Computed values

Mg2AgAlS4 in I-42m, Ca at the Mg position (Ca_Mg), substituted fraction x = 1/16 by HSEsol → calculated largest energy gap near the Fermi level 3.477 eV, calculated gap between the highest occupied and lowest unoccupied levels 3.477 eV
titanium monocarbide (TiC) in P63/mmc by PBEsol → cell volume per atom 11 Å³/atom; vs experimental value: TiC (Fm-3m): volume 10.13 Å³/atom (diffraction)
ZrPd5In4 in P4/mmm by r2SCAN → cell volume per atom 18 Å³/atom
Zn3Hg2Se2Te3 in Cm by PBEsol → calculated bandgap energy 0.2 eV
V5RhPt4 in P4/mmm by HSE12s → DOS near E_F (about ±0.2 eV) 0.572 states/eV per atom
In3Al3As4Sb2 in P2, Mg at the In position (Mg_In) (next to 2 As and 2 Sb), substituted fraction x = 1/6 by WC (remark: doubtful: it includes the strain energy of another functional's geometry) → substitution energy E_sub 0.0 eV
RhGe4 in P3121, (10-10) surface, 3.6 Å film by PBEsol → DOS near E_F (about ±0.2 eV) 0.456 states/eV per atom
GeSiC in I41md, (110) surface, 3.6 Å film by mBEEF (remark: doubtful: it includes the strain energy of another functional's geometry) → surface formation energy 1.4 J/m²